DFT results

Crystal & Space group & System & Method & Remark & Computed energy band gap [eV] & measured \\
\hline
wurtzite Si₀.₅Ge₀.₅ & - & - & MS2 & - & 0.8 & Si0.5Ge0.5 (alloy, amorphous): optical gap 1.45 eV (film, hydrogenated a-Si,Ge:H, about 50 at.% Ge, glow discharge, Tauc plot) \\
rock-salt PbS & - & - & DFT-PBEsol & - & 0.2 & band gap 0.41 eV (bulk) \\
MoSSe & P3m1, trigonal & +1% (0001) biaxial strain & HSE06@PBE & - & 0.7 & MoSSe (P3m1): optical gap 1.68 eV (film, 1 layer, photoluminescence) \\
Zr₃SiO₈ & R3̄m, rhombohedral & using the Zr₃TiO₈ cell parameters & DFT-PBEsol & - & 2.4 & - \\
PtRu₂Pd₃Si₃ & Amm2, orthorhombic & +2% equibiaxial strain in (001), other strain components zero & DFT-PBE & - & 0.0 & - \\
ReWSe₄ & - & atomically thin sheet, using the WReS₄ cell parameters & DFT-r2SCAN & - & 0.0 & - \\
GeSi₂ & C2/c, monoclinic & -3.6% equibiaxial strain in (001), other strain components zero & GFN1-xTB (tight binding) & doubtful: the gap is so narrow that the bands may be crossed or inverted & 0.1 & - \\
BaSrTi2O6 & P4/mmm & - & rSCAN & - & 2.2 & Ba0.5Sr0.5TiO3 (alloy, Pm-3m): optical gap 3.05 eV (film, spin-coated at 5500 rpm on Si(100), annealed 850 C, reflectance Tauc plot) \\